Computed values

When SrPtGe3 [I4mm] (+2.4% uniaxial strain along [001]) is calculated with PET-MAD-S 1.6 (machine-learned potential) (remark: without LO-TO splitting), the highest phonon wavenumber at q = 0 (without LO–TO splitting) is 210 cm⁻¹.

We ran hybrid DFT (HSE06) on HfN [P-62m] (remark: without LO-TO splitting) and found that its highest phonon wavenumber at q = 0 (without LO–TO splitting) is 749 cm⁻¹.

When orthorhombic Sb2Se3 [Pnma] is calculated with SevenNet-0+D3(BJ) (machine-learned potential) (remark: without LO-TO splitting), the highest phonon wavenumber at q = 0 (without LO–TO splitting) is 193 cm⁻¹. Experimentally, it has a highest zone-centre phonon of 213 cm⁻¹ (at 300 K, by Raman spectroscopy, on a single crystal).

When As₂Sr₂Zn [P3m1] is calculated with PET-OMat-S (machine-learned potential) (remark: without LO-TO splitting), the highest phonon wavenumber at q = 0 (without LO–TO splitting) is 170 cm⁻¹.

We ran hybrid DFT (HSE06) on PtW₂ [I4/mcm] (remark: without LO-TO splitting) and found that its highest phonon wavenumber at q = 0 (without LO–TO splitting) is 286 cm⁻¹.

We ran DFT-PBEsol on Ba₄BiOSb [I4mm] (remark: without LO-TO splitting) and found that its highest phonon wavenumber at q = 0 (without LO–TO splitting) is 242 cm⁻¹.

We ran PET-OMat-S (machine-learned potential) on Ag₂C₄KN₄Na [P2/m] (at a pressure of 2 GPa) (remark: without LO-TO splitting) and found that its highest phonon wavenumber at q = 0 (without LO–TO splitting) is 2187 cm⁻¹.

When Au₃Cu₃Hf₃Ti₂Zr [Cmm2] (uniaxial [001] strain of +1.2%) is calculated with DFT (r2SCAN) (remark: without LO-TO splitting), the highest phonon wavenumber at q = 0 (without LO–TO splitting) is 251 cm⁻¹.